PBE predicts that Hf₂ZrNbN₄ (space group Cmmm) (remark: doubtful: it includes the strain energy of another functional's geometry) has a ΔHf of -1.55 eV atom⁻¹.
revPBE+D3(BJ) predicts that Sb2AsPO10 (space group C2) has a calculated minimum direct energy gap of 2.035 eV.
GFN1-xTB (tight binding) predicts that SnGe (space group P6₃mc) (uniaxial strain ∥ [112̄0]: +0.8%) has an energy relative to the unstrained structure of 0.368 meV per atom and a uniaxial stress (tension positive) of 0.532 GPa.
LDA predicts that GeSnS3Se (space group P3m1) (-1.5% biaxial strain in the (0001) plane) has an energy relative to the unstrained structure of 4.964 meV per atom and an average in-plane normal stress (+ tensile, − compressive) of -2.502 GPa.
PBE predicts that TcO₃ (space group Pm3̄m) has a mean carrier speed at the Fermi energy of 7.396 10⁵ m/s, a G_Hill of 116.8 GPa, an E_VRH of 296.5 GPa, a second-order elastic constant C11 of 536.6 GPa, a second-order elastic constant C12 of 53.17 GPa and a second-order elastic constant C44 of 68.37 GPa.
PBEsol predicts that Ti₂GeO₆ (space group C2) has a ΔHf of -2.59 eV atom⁻¹.
PET-OMAD-S (machine-learned potential) predicts that YCu₄Al₈ (space group I4/mmm) (uniaxial strain ∥ [110]: -1.5%) has an energy relative to the unstrained structure of 1.513 meV per atom and a uniaxial stress (tension positive) of -2.235 GPa.
revPBE+D3 predicts that zinc-blende GaN (space group F-43m) (+0.8% uniaxial strain along [001]) has a minimum optical phonon frequency ω_min at the Γ point (imaginary modes negative) of 572.6 1/cm.
HSE06@PBE predicts that PbHgTe2 (space group R3m) (+2.4% biaxial strain in the (0001) plane) has a calculated minimum direct energy gap of 1.012 eV.
Measurements on LiCl (Fm-3m) find a volume of 17.00 Å³/atom (diffraction). PBEsol gives LiCl (space group P6₃mc) an average volume per atom of 20.1 A^3/atom.
PBE predicts that Sc₂PbS₄ (space group Pnma) (uniaxial strain ∥ [001]: +2%) has a longest Sc–X distance (X = first-shell neighbor) of 2.662 Å and an average strain perpendicular to the loading direction of -0.654 %.
PET-OMAD-S (machine-learned potential) gives AlGa5P6 (space group Cm) (-1% biaxial strain in the (100) plane) an average volume per atom of 19.9 A^3/atom.
PBEsol gives HgZn₃Se₂Te₂ (space group Pmm2) (uniaxial strain ∥ [100]: +1%) (remark: without LO-TO splitting) a highest Γ-point phonon frequency of 208 1/cm.
As measured, NaMnO2 (P-1) has an ordered moment of 2.92 μB (for Mn, neutron powder diffraction). PBE+U gives NaMnO2 (space group P-1) a largest on-site spin moment of 3.854 μ_B.
PBE gives PtNi₃GeSi₃ (space group Pm) (under 9 GPa pressure) a D(E) averaged from about 0.2 eV below to about 0.2 eV above EF of 0.281 states/eV per atom.
As measured, Ru2Ge3 (P-4c2) has a band gap of 0.34 eV (high-temperature, thermal gap). HSE06@PBE predicts that high-temperature Ru₂Ge₃ has a calculated bandgap of 0.81 eV.
PBE predicts that ZrTi₃VN₅ (space group I4mm) has a ΔHf of -1.51 eV atom⁻¹.
PBE+U gives LiYVO₄ (space group P4/nmm) a length of lattice vector a of 3.758 Å and a c-axis length of 11.77 Å.
HSEsol gives Al₈As₇Sb (space group Pm) (uniaxial strain ∥ [010]: -1.2%) a calculated minimum direct energy gap of 1.913 eV.
PBE predicts that Ca₃Mn₃SiGe₂ (space group P6₃/mmc) has a magnetic moment of 0.00 μB per atom.
Measurements on unstrained CuZn2GaS4 (I-42m) find a volume of 19.03 Å³/atom (299 K, diffraction). PBEsol predicts that stannite CuZn₂GaS₄ (uniaxial strain ∥ [001]: +0.75%) has an average volume per atom of 18.8 A^3/atom.
PBE gives a sheet of HfSSe (+1.5% biaxial strain in its plane) a hole eff. mass (directional harmonic avg.) of 0.218 m_e, an energy relative to the unstrained structure of 4.017 meV per atom and an average in-plane stress σ2D (+ tensile, − compressive) of 1.262 N/m.
PBEsol gives ScAgSn₂O₆ (space group I4̄2m) (remark: doubtful) a hole eff. mass (directional harmonic avg.) of 1.652 m_e.
PBEsol gives PtPdNi₂Ge₄ (space group Pm) (+2.4% (001) biaxial strain) a longest Ge–X distance (X = first-shell neighbor) of 2.987 Å and an out-of-plane strain ε⊥ for the (001) orientation of -2.490 %.